Simulation summary

[PBEsol+D3(BJ)] MgB2F8 [P-3m1, no. 164]: calculated smallest direct gap = 8.191 eV
[rev-vdW-DF2] PbHgSSe [R3m, no. 160], under 1 GPa: change in volume = -2.609 %
[PBE+U] La4CuCoO8 [Cmmm, no. 65]: net magnetic moment = 0.23 μB/atom
[GGA-PBEsol] silver gallium selenide (AgGaSe2) [Ama2, no. 40]: volume = 24.7 Å³/atom; vs measured: AgGaSe2 (I-42d): volume 24.26 Å³/atom (diffraction)
[GGA-PBE] W2Mo2S7Se, two-dimensional structure: lattice constant a = 3.201 Å, lattice constant b = 11.09 Å, mean distance to the nearest neighbour = 2.424 Å, height between the outermost atoms = 3.342 Å, shortest distance from Mo to its first shell of neighbours = 2.411 Å, longest distance from Mo to its first shell of neighbours = 2.536 Å
[GGA-PBE] NbWS4, sheet: work function = 5.88 eV
[GGA-PBEsol] Sn3Sb2Te6 [C2/m, no. 12], +0.5% biaxial strain parallel to (010): lattice constant a = 13.79 Å, lattice constant b = 6.167 Å, lattice constant c = 8.671 Å, density = 6.454 g/cm³, mean distance to the nearest neighbour = 3.048 Å, shortest distance from Te to its first shell of neighbours = 3.002 Å
[GGA-PBE] NiMn [R-3m, no. 166]: volume = 10.8 Å³/atom; vs measured: NiMn (P4/mmm): volume 11.89 Å³/atom (diffraction)
[PET-MAD-S 1.6 (machine-learned potential)] Ga2B2N3P [P3m1, no. 156] (remark: doubtful: it includes the strain energy of another functional's geometry): formation energy = -0.12 eV/atom
[HSE] CaNiSi2O6 [C2/c, no. 15], uniaxially strained by +2% along [001]: calculated band gap = 5.73 eV
[DFT-LDA] HgZn3S2Se2 [P3m1, no. 156]: formation energy = -0.64 eV/atom
[PET-OMAD-S (machine-learned potential)] InGaPAs [P3m1, no. 156], under 4 GPa: lowest optical phonon at the zone centre (negative if imaginary) = 41.91 cm⁻¹
[GGA-PBE] Sr2SnTiO6 [I4/m, no. 87]: formation energy = -2.61 eV/atom
[MACE-MPA-0 (machine-learned potential)] CdZnSe2 [P3m1, no. 156]: elastic constant C44 = 15.05 GPa
[GGA-PBE] NiAg2Al3 [P4/mmm], -0.75% biaxial strain in the (001) plane: calculated band gap = 0.00 eV
[r2SCAN+D3(BJ)-ATM] magnesium sulfide (MgS) [P63mc, no. 186]: lowest optical phonon at the zone centre (negative if imaginary) = 64.61 cm⁻¹, mean electronic relative permittivity = 3.764, long-wavelength refractive index (mean over directions) = 1.940, birefringence (extraordinary less ordinary index) = 0.011; vs measured: MgS (B1, Fm-3m): refractive index 2.271 (at 589 nm); MgS (rock salt, Fm-3m): electronic permittivity 5.1
[PET-MAD-S 1.6 (machine-learned potential)] ZrTiO4 [Pmma], -4.5% biaxial strain in the (001) plane, other dimensions held: energy relative to the unstrained cell = 80.84 meV/atom, mean in-plane stress, positive in tension = -25.25 GPa
[GGA-PBEsol] MgZnO2 [R-3m, no. 166], uniaxial [0001] strain of +2%, laterally clamped: lowest optical phonon at the zone centre (negative if imaginary) = 98.27 cm⁻¹, mean electronic relative permittivity = 4.162, long-wavelength refractive index (mean over directions) = 2.040, birefringence (extraordinary less ordinary index) = -0.029
[r²SCAN] Na2NiO2 [Immm, no. 71] (remark: doubtful: it includes the strain energy of another functional's geometry): formation energy = -1.41 eV/atom
[GGA-PBEsol] HfGe3O8 [Immm, no. 71]: mean electron effective mass = 0.26 m_e
[SCAN] Mg3Cu5 [C222, no. 21], uniaxially strained by +2% along [001]: density of states within about 0.2 eV of the Fermi level = 0.298 states/eV per atom
[GGA-PBE] Cd2SSe [R-3m, no. 166]: density = 6.260 g/cm³, mean distance to the nearest neighbour = 2.796 Å, lattice constant a = 3.976 Å, lattice constant c = 19.52 Å, mean distance from the Cd site to its 6 nearest neighbours = 2.814 Å
[MACE-MPA-0+D3(BJ) (machine-learned potential)] titanium dioxide (TiO2) [P42/nmc, no. 137]: formation energy = -3.10 eV/atom; vs measured: TiO2 (tetragonal (γ)): formation enthalpy -944 kJ/mol (298 K)
[GGA-PBE] Ge2Ga2Te5 [P-3m1] (remark: doubtful: it includes the strain energy of another functional's geometry): formation energy = -0.14 eV/atom
[r2SCAN+D4] Al2SeS [P-6m2, no. 187], +3% biaxial strain parallel to (0001): hole mass (harmonic mean over directions) = 0.524 m_e
[PET-OMat-S (machine-learned potential)] In4AuAlAs5P [Cm, no. 8]: volume = 27.2 Å³/atom
[DFT-LDA] Ti2W3Cu [C2, no. 5], under 6 GPa: volume = 14.5 Å³/atom
[PET-MAD-S 1.6 (machine-learned potential)] Pb3Ge2Sn [P3m1, no. 156]: formation energy = 0.19 eV/atom
[GGA-PBE] Nb2WMo [Pmm2], at 16 GPa: calculated band gap = 0.00 eV
[GGA-PBEsol] SrSnTi2O6 [P4mm, no. 99] (remark: without LO-TO splitting): highest zone-center phonon frequency = 798 cm-1
[GGA-PBE] Sn5S2Se3 [R-3m, no. 166], uniaxially strained by -1% along [100]: mean transverse strain = 0.311 %
[HSE] GeSi7 [Cm, no. 8], under 1.5 GPa: calculated band gap = 1.13 eV